- Co4AgNi in P-6m2: r2SCAN+rVV10 (remark: doubtful: it includes the strain energy of another functional's geometry) E_form 0.2 eV per atom
- post-aragonite barium carbonate: LAK reciprocal of the direction-averaged inverse hole effective mass 2.208 mₑ
- Mg4SSe2Te in C222, -0.8% uniaxial strain along [001]: PBEsol mean atomic volume 27 A^3/atom
- Cu5Pt3 in Cmmm, orthorhombic: PBEsol bulk elastic modulus 213 GPa
- NbO7Sr2Ta in Amm2, orthorhombic: PBEsol effective mass of electrons 0.68 mₑ
- SnS (tin monosulfide) in P6_3mc, hexagonal, under 1.5 GPa: WC+SOC (remark: doubtful: it includes the strain energy of another functional's geometry) H − H_B1 212.5 meV per atom
- CeNiSi in P6_3/mmc, hexagonal: SevenNet-0 (machine-learned potential) bulk elastic modulus 104 GPa
- Lu4ScGa5 in P4/mmm: PET-OMat-S (machine-learned potential) E_form -0.5 eV per atom
- ordered YSc0.5Ga0.5N2 in Pmm2, orthorhombic: PET-OMat-S (machine-learned potential) minimum optical phonon frequency ω_min at the Γ point (imaginary modes negative) -185.2 1/cm
- MgHg5Te6 in P3m1: PBEsol mean atomic volume 34 A^3/atom
- C7H9NO2Se in P1, triclinic, under uniaxial strain of -1.2% in the [001] direction: rVV10 mean atomic volume 10 A^3/atom
- Au2CoInSn in P3m1, trigonal: MACE-MPA-0 (machine-learned potential) (remark: without LO-TO splitting) top zone-centre optical mode 181 1/cm
- Ge3Si7 in Cm: GFN1-xTB (tight binding) mean atomic volume 23 A^3/atom
- ordered Ga0.5Al0.5Bi in Pmm2, orthorhombic, +3% (001) biaxial strain, out-of-plane dimension fixed: r²SCAN (remark: doubtful) ΔE vs. the undeformed cell 16.49 meV per atom
- B4CoCr4Ni in Pmmm, orthorhombic, biaxially strained by +2% in the (100) plane: r²SCAN unit-cell parameter a 2.964 Å, b 4.437 Å, c-axis length 6.719 Å, crystal density 6.932 g/cm3, average nearest-neighbor distance 1.968 Å, shortest Co–neighbor distance in the first coordination shell 1.998 Å
- Cu2GeSe3 (copper germanium selenide) in Cc, monoclinic: HSE06 calculated smallest valence-to-conduction band gap at the same k-point 0.433 eV [experiment: band gap = 0.81 eV (300 K, optical absorption edge)]
- Al3Mn2Zn3 in Pmmm, orthorhombic: MS-B86bl (remark: doubtful: it includes the strain energy of another functional's geometry) E_form -0.2 eV per atom
- ordered In0.875Ga0.125Se0.5S0.5 in P3m1, trigonal, under 2 GPa: r2SCAN+D3(BJ) reciprocal of the direction-averaged inverse hole effective mass 0.287 mₑ
- CoPd2PtSi5 in P3m1, trigonal: AM05 DOS within ~0.2 eV of E_F 0.378 states/eV per atom
- GeS4Sc5Se in C2/m, monoclinic, biaxially strained by +3.6% in the (010) plane: TM DOS within ~0.4 eV of E_F 0.250 states/eV per atom
- MnRh in Pm-3m, cubic: PBEsol (remark: not the ground state; doubtful: the cell's symmetry or starting geometry may have kept it from a lower structure) DOS within ~0.4 eV of E_F 1.170 states/eV per atom, maximum atom-resolved spin moment 3.384 Bohr magnetons [experiment: MnRh (tetragonal CuAu (L1_0) type, P4/mmm): ordered moment = 2.3 μB (for Mn, 77 K, neutron diffraction)]
- CaPb2S3 in P-3m1: PBEsol mean atomic volume 25 A^3/atom
- SrS3 (strontium trisulfide) in P-42_1m, tetragonal: AM05 θ_D^el 348.2 K
- SrCF in C2/m, -4.5% biaxial strain in the (001) plane: G0W0+BSE lowest direct exciton binding energy 1.482 eV, optical gap (lowest bright exciton) 5.722 eV, RI at 589 nm (incl. excitons) 1.698